Simulation summary

AlIn4GaTe3Se3, 2D form by DFT-r2SCAN (remark: doubtful) → ionisation energy 5.71 eV
TiPtSe3Te in Cm by DFT-r2SCAN (remark: doubtful: it includes the strain energy of another functional's geometry) → E_f -0.74 eV per atom
CsAu3S2 in P-3m1 by DFT-PBE → CBM effective mass 0.42 m_e
ZrO2 in P42/nmc, Sc substituting for Zr, 1 in 8 by DFT-PBEsol → unit-cell parameter a 3.603 Å, c lattice constant 5.122 Å, average distance from the dopant site to its 4 nearest neighbors 2.087 Å, change in average atomic volume -0.120 %
rock-salt NaBr, (001) face, 5.9 Å slab by PBE+D3 → EA 2.12 eV [measured: NaBr (Fm-3m): electron affinity = 0.4 eV (experimental parameter quoted from the review by Poole et al.)]
orthorhombic Sb2Se3, I on the Se site (3-fold site), 1-in-24 replacement by DFT (LDA) (remark: doubtful: it includes the strain energy of another functional's geometry) → substitution energy -0.03 eV
InGaAl2N4 in Pm, C substituting for N (next to 3 Al and 1 Ga), 12.5% C by HSEsol (remark: doubtful) → calculated width of the largest electronic gap close to EF 1.766 eV
CuPt-ordered InAs0.5Sb0.5, (11-20) face, 4.5 Å slab by WC → ionisation energy 4.92 eV
SrCu2O3 in Cmmm, (100) face, 5.9 Å slab by DFT-r2SCAN (remark: doubtful) → vacuum work function 4.02 eV
WMo2S6 in Cm, 2D form, 2-layer-thick film by DFT (LDA) (remark: doubtful) → ionisation energy 5.68 eV
CdCl2 in R-3m, 2D form, 2-layer-thick film by HSE06@PBE → calculated E_gap 5.09 eV [measured: bulk CdCl2 (R-3m): band gap = 6.4 eV (single crystal, near-normal-incidence reflectance)]
rock-salt NiO, (001) face, 4.1 Å slab by DFT-HSE06 (remark: not the ground state) → total magnetic moment per atom 1.00 μB per atom
Cu in Fm-3m, (001) surface, 16.3 Å film by rVV10 (remark: doubtful: it includes the strain energy of another functional's geometry) → surface energy 1.63 J/m2 [measured: Cu (Fm-3m): mean surface energy = 1.7 J/m² (solid-vapor)]
Hf2TeSe3 in P-3m1 by PBE+D3(BJ) → calculated E_gap 0.00 eV
Na4CuPdF8 in P-1 by DFT-r2SCAN → average bond length from Pd to its 4 closest atoms 1.976 Å
2H-NbSe2 in P63/mmc, sheet, 2 layers by r²SCAN+D3(BJ) → DOS near EF (about ±0.2 eV) 0.897 states/eV per atom
WMo2 in I4/mmm, (110) surface, 4.4 Å film by DFT-r2SCAN → vacuum work function 4.49 eV
MoGe2, (001) thin film, ~12 Å thick, outermost Ge replaced by Al by PBEsol+SOC → DOS near EF (about ±0.2 eV) 0.769 states/eV per atom
Ba3BPO3 in P63/mmc by r²SCAN+D3(BJ)-ATM → calculated width of the largest electronic gap close to EF 1.719 eV, calculated HOMO-LUMO gap 1.719 eV
TiCrV2O8 in C2/m by SevenNet-0 (machine-learned potential) → V/N 12.4 A^3/atom
CaMg2AsN in C2/m by DFT (LDA) (remark: doubtful: the cell and its end members may not have kept one structure) → ΔE_mix vs. P-3m1 CaMg2N2 and P-3m1 CaMg2As2 163.6 meV atom⁻¹
AlBNSb in P-6m2 by PBE+D3(BJ) → V/N 17.7 A^3/atom
SnSb in I-4m2, (100) surface, 8.9 Å film by DFT-PBEsol → surface energy 0.39 J/m2
Sr5Si3 in I4/mcm by optB88-vdW → DOS near EF (about ±0.4 eV) 0.455 states/eV per atom